{"compound": "alpha-quartz SiO₂", "space_group": "P3₂21", "method": "PET-OMAD-S (machine-learned potential)", "volume [Å³ per atom]": 13, "measured": "volume 12.55 Å³/atom (diffraction)"}
{"compound": "Cd4TeSeS2", "space_group": "Cm", "method": "r²SCAN", "volume [Å³ per atom]": 29}
{"compound": "D03 Cu₃Sn", "system": "at 3 GPa", "method": "PET-OMat-S (machine-learned potential)", "volume [Å³ per atom]": 14, "measured": "Cu3Sn (Cmcm) at ambient pressure: volume 14.29 Å³/atom (293 K, diffraction)"}
{"compound": "ordered Sn₀.₂₅Ge₀.₁₂₅Si₀.₆₂₅", "space_group": "Cm", "system": "+1% [100] uniaxial strain", "method": "GGA-PBE", "volume [Å³ per atom]": 25}
{"compound": "HfGe₄SiN₈", "space_group": "R3m", "method": "SevenNet-0 (machine-learned potential)", "volume [Å³ per atom]": 11}
{"compound": "Zn2SeTe", "space_group": "P3m1", "method": "LDA", "volume [Å³ per atom]": 24}
{"compound": "cubic perovskite BaTiO₃", "system": "+4.5% [001] uniaxial strain", "method": "GGA-PBE", "volume [Å³ per atom]": 13, "measured": "unstrained BaTiO3 (Pm-3m): volume 13.14 Å³/atom (298 K, diffraction)"}
{"compound": "ordered Sr₀.₅Ca₀.₅ZrO₃", "space_group": "Fm3̄m", "method": "rigid-ion Morse (force field)", "volume [Å³ per atom]": 14}
{"compound": "ZrWTaC₃", "space_group": "P3m1", "method": "GGA-PBE", "volume [Å³ per atom]": 11}
{"compound": "ordered Zr₀.₅Ti₂.₅N₂O₃", "space_group": "Cm", "system": "ε_biax = -1% in the (001) plane", "method": "MACE-MPA-0+D3(BJ) (machine-learned potential)", "volume [Å³ per atom]": 12}
{"compound": "ordered Si₀.₅Ge₀.₅", "space_group": "P6₃/mmc", "method": "optB88-vdW", "volume [Å³ per atom]": 19}
{"compound": "LuInTa₂O₈", "space_group": "P2", "method": "LDA", "volume [Å³ per atom]": 12}
{"compound": "CoIrNi₂Si₄", "space_group": "Pm", "method": "MACE-MPA-0 (machine-learned potential)", "volume [Å³ per atom]": 13}
{"compound": "Sr₂TiPbO₆", "space_group": "P4/mmm", "method": "MACE-MPA-0 (machine-learned potential)", "volume [Å³ per atom]": 14}
{"compound": "ordered GeS₀.₂₅Se₀.₅Te₀.₂₅", "space_group": "Pm", "system": "ε_biax = +1% in the (001) plane", "method": "rev-vdW-DF2", "volume [Å³ per atom]": 25}
{"compound": "alpha-Sr2VO4", "space_group": "I4/mmm", "method": "MACE-MPA-0 (machine-learned potential)", "volume [Å³ per atom]": 14, "measured": "volume 13.22 Å³/atom (diffraction)"}
{"compound": "ordered CdSe₀.₂Te₀.₈", "space_group": "I4/mmm", "system": "at 4 GPa", "method": "CHGNet 0.3.0 (machine-learned potential)", "volume [Å³ per atom]": 26}
{"compound": "ScBi₂SbSe₆", "space_group": "R3m", "method": "PET-OMAD-S+D3(BJ) (machine-learned potential)", "volume [Å³ per atom]": 25}
{"compound": "Pb₃TiZr₂O₉", "space_group": "Cmmm", "method": "LDA", "volume [Å³ per atom]": 13}
{"compound": "Fe", "space_group": "Fm3̄m", "method": "GGA-PBEsol", "remark": "doubtful", "volume [Å³ per atom]": 10, "measured": "volume 11.58 Å³/atom (diffraction)"}
{"compound": "ordered Ga₀.₇₅Al₀.₂₅P₀.₅As₀.₅", "space_group": "Pm", "system": "ε_biax = +1.6% in the (001) plane", "method": "PET-OMAD-S+D3(BJ) (machine-learned potential)", "volume [Å³ per atom]": 21}
{"compound": "ordered In₀.₇₅Ga₀.₂₅P₀.₂₅As₀.₇₅", "space_group": "R3m", "system": "+1.5% [112̄0] uniaxial strain", "method": "GFN1-xTB (tight binding)", "volume [Å³ per atom]": 26}
{"compound": "ordered Al₀.₇₅Ga₀.₂₅N", "space_group": "Pm3̄m", "system": "at 3 GPa", "method": "GGA-PBEsol", "volume [Å³ per atom]": 8}
{"compound": "In2GaSb3", "space_group": "Imm2", "system": "-4.5% uniaxial strain along [010]", "method": "GGA-PBEsol", "volume [Å³ per atom]": 32}
{"compound": "ordered Sn₀.₅Si₀.₅O₂", "space_group": "F4̄3m", "method": "GGA-PBEsol", "volume [Å³ per atom]": 22}
{"compound": "ordered In₀.₅Al₀.₂₅Ga₀.₂₅Sb₀.₇₅As₀.₂₅", "space_group": "Amm2", "method": "LAK", "volume [Å³ per atom]": 32}
{"compound": "ordered ZnZr₀.₅Ti₀.₅O₃", "space_group": "R3̄", "system": "R3̄ ordering, 100% unlike pairs", "method": "GGA-PBE", "volume [Å³ per atom]": 11}
{"compound": "CSi₇", "space_group": "Amm2", "method": "r²SCAN", "volume [Å³ per atom]": 17}
{"compound": "ordered ZnS₀.₂₅Se₀.₂₅Te₀.₅", "space_group": "P4̄2m", "method": "PET-OMat-S+D3(BJ) (machine-learned potential)", "volume [Å³ per atom]": 24}
{"compound": "SnTiC₂", "space_group": "R3̄m", "method": "GGA-PBE", "volume [Å³ per atom]": 12}
{"compound": "Os₄Hg₃Si₃", "space_group": "C2/m", "method": "LDA", "volume [Å³ per atom]": 17}
{"compound": "K₅PS₄Cl₂", "space_group": "Amm2", "method": "GGA-PBE", "volume [Å³ per atom]": 32}